First-principles data

Na2LiFeF6 in P-3m1 was studied in r2SCAN, where its net magnetization equals 0.5 μB per atom.

Within LDA, Fe1 Ta1 Te4 in #187 is found to have a net magnetization of 0.3 μB per atom.

Within PBE, In1 O6 Pb2 Re1 in #225 is found to have a net magnetization of 0.2 μB per atom.

Within vdW-DF-cx, Cu3GeO4 in Cm (on the lattice of Sn3GeO4) is found to have a net magnetization of 0.0 μB per atom.

CuPtCrF6 in P-31c was studied in PBE+U, where its net magnetization equals 0.6 μB per atom.

S8 V1 W3 in #187 was studied in PBEsol, where its net magnetization equals 0.0 μB per atom.

Within PBE, Co2 Fe2 N1 in #123 (under biaxial strain of -1.6% in the (001) plane) is found to have a net magnetization of 1.6 μB per atom.

Bi1 Co1 O2 S1 in #25 (under 1.5 GPa) was studied in rev-vdW-DF2, where its net magnetization equals 0.0 μB per atom.

Al1 Ga1 Ni6 in #123 (under biaxial strain of +1.5% in the (001) plane) was studied in PBEsol, where its net magnetization equals 0.2 μB per atom.

Cu2 Mn1 Sn1 Te4 in #121 was studied in optB86b-vdW, where its net magnetization equals 0.6 μB per atom.

Within r2SCAN, Cs4V2O5 in C2/c is found to have a net magnetization of 0.0 μB per atom.

Within revPBE, Co2 Fe3 in #139 (under biaxial strain of +0.75% in the (001) plane) is found to have a net magnetization of 2.3 μB per atom.

Au4 Cr1 in #87 was studied in PW91, where its net magnetization equals 0.8 μB per atom.

Al1 Mn3 in #139 (under biaxial strain of +1% in the (001) plane) was studied in PBEsol, where its net magnetization equals 0.3 μB per atom.

Fe3Ni4 in C2/m was studied in PBEsol, where its net magnetization equals 1.5 μB per atom.

C1 N1 V2 in #164 (+2% [0001] uniaxial strain, lateral dimensions fixed) was studied in PBEsol, where its net magnetization equals 0.1 μB per atom.

Co3 Ni1 in #221 was studied in PBEsol, where its net magnetization equals 1.4 μB per atom.

Within revPBE, Co1 Fe1 Pt2 in #47 is found to have a net magnetization of 1.4 μB per atom.

Within LDA, Co3 Fe2 Pt3 in #99 (-0.5% [100] uniaxial strain) is found to have a net magnetization of 1.4 μB per atom.

Fe2Pt in P-3m1 was studied in LDA (VWN), where its net magnetization equals 1.9 μB per atom.

Ni3 Pd1 in #59 was studied in PBEsol, where its net magnetization equals 0.6 μB per atom. When Ni0.75Pd0.25 (alloy, Fm-3m) is measured, the saturation moment per atom is 0.59 μB.

Within r2SCAN, Ba2 Cr1 O9 P2 in #11 is found to have a net magnetization of 0.1 μB per atom.

Within PBE, CsTiOSe in Pmm2 is found to have a net magnetization of 0.2 μB per atom.

MnS in R-3m (-1.5% biaxial strain in the (10-10) plane) was studied in PBEsol, where its net magnetization equals 0.0 μB per atom.